First-principles data

When WNbO5 in #38 is calculated with PBEsol, the volume per atom is 13.4 Å3/atom.

We ran HSE06 on ZrCuSiAs-type MnLaAsO in #129 (at 4 GPa) and found that its theoretical minimum direct band gap is 1.745 eV and its maximum site-projected spin moment is 4.065 Bohr magnetons. In the lab, MnLaAsO (ZrCuSiAs type, P4/nmm) at ambient pressure shows a band gap of 1.1 eV (approximate value) and an ordered moment of 3.34 μB (for Mn, G-type antiferromagnetic, approximate value).

We ran PBE on ordered Ba0.5Sr0.5O in #166 (-3% biaxial strain in the (0001) plane) and found that its length of lattice vector a is 3.707 Å, its lattice parameter c is 19.18 Å, its crystallographic density Dx is 5.608 g/cc, its average nearest-neighbour interatomic distance is 2.641 Å, its shortest bond length from Ba to its first coordination sphere is 2.736 Å and its d_max from Ba to its first coordination shell is 2.736 Å.

When ordered Zr0.5Hf0.5O2 in #14 is calculated with r2SCAN, the orientationally averaged effective hole mass (harmonic average) is 2.006 m_0.

We ran GFN1-xTB (tight binding) on GaB4N3As2 in #160 and found that its density of states N(E) averaged over approximately EF ± 0.2 eV is 0.018 states/eV per atom.

We ran LDA on thortveitite-type In2Si2O7 (-3% biaxial strain in the (100) plane) and found that its effective mass of electrons is 0.38 m_0.

When ordered Sc0.5In0.5N in #166 is calculated with PBE, the length of lattice vector a is 3.286 Å, the lattice parameter c is 15.77 Å, the crystallographic density Dx is 6.346 g/cc and the average nearest-neighbour interatomic distance is 2.288 Å.

We ran LDA on YIn3Sc4N8 in #6 (remark: doubtful) and found that its effective mass of electrons is 0.40 m_0.

When marcasite-type RuAs2 (+1% uniaxial strain along [010]) is calculated with PBEsol, the lowest Γ-point phonon frequency excluding acoustic modes (imaginary reported as negative) is 128.8 cm-1.

We ran MS2 on TlSe in #225 and found that its density of states N(E) averaged over approximately EF ± 0.2 eV is 0.551 states/eV per atom and its ⟨vF⟩ is 7.823 10⁵ m/s.

We ran PBE on VTa2N3 in #189 and found that its ΔEf is -1.14 eV atom⁻¹.

We ran r2SCAN+rVV10 on Ag3Sb in Pmm2 (-2% uniaxial strain along [001]) and found that its volume per atom is 19.3 Å3/atom. Measurements on unstrained Ag3Sb (Pmm2) find a volume of 18.69 Å³/atom (diffraction).

When ordered InGa0.5Al0.5O3 in #146 is calculated with r2SCAN, the volume per atom is 10.8 Å3/atom.

When CoFe4Mn3 in #12 is calculated with LDA, the density of states N(E) averaged over approximately EF ± 0.2 eV is 1.278 states/eV per atom, the degree of spin polarisation around EF is 36.50 % and the maximum site-projected spin moment is 2.170 Bohr magnetons.

When ordered InP0.5Sb0.5 in #160 is calculated with revPBE+D3(BJ), the lowest Γ-point phonon frequency excluding acoustic modes (imaginary reported as negative) is 35.14 cm-1.

When Bi2SeTe2 in #12 is calculated with PBE+D3(BJ), the volume per atom is 30.7 Å3/atom.

We ran MACE-MPA-0 (machine-learned potential) on AuCuSi4Sn4 in #5 (remark: without LO-TO splitting) and found that its highest Γ-point phonon frequency is 335 cm-1.

When PtFeSr2O6 in #123 is calculated with PBE, the ΔEf is -1.65 eV atom⁻¹.

When AgHf2 in #139 is calculated with LDA, the volume per atom is 19.3 Å3/atom.

When Ni4CoSi10 in #71 (+3% uniaxial strain along [001], other dimensions held) is calculated with PBE, the average nearest-neighbour interatomic distance is 2.352 Å, the shortest bond length from Ni to its first coordination sphere is 2.354 Å and the d_max from Ni to its first coordination shell is 2.408 Å.

When a nanosheet of CaCl2 (-3% uniaxial strain in its plane, at right angles to a shortest lattice vector) is calculated with PBEsol, the average nearest-neighbour interatomic distance is 2.697 Å, the thickness d from the bottommost to the topmost atom is 2.831 Å, the shortest bond length from Cl to its first coordination sphere is 2.697 Å, the d_max from Cl to its first coordination shell is 2.723 Å and the in-plane lateral strain is 0.730 %.

We ran LDA on ordered MoS1.5Te0.5 in #187 (+2% biaxial strain in the (0001) plane) and found that its volume per atom is 19.3 Å3/atom.

When rhombohedral GeSe is calculated with LDA, the lowest Γ-point phonon frequency excluding acoustic modes (imaginary reported as negative) is 74.95 cm-1.

We ran LDA on 2H-PbI2 in #164 (-3.6% biaxial strain in the (0001) plane, other dimensions held) and found that its theoretical minimum direct band gap is 1.987 eV. Experimentally, unstrained PbI2 (2H, P-3m1) has a band gap of 2.55 eV (series limit of Wannier exciton lines, optical absorption).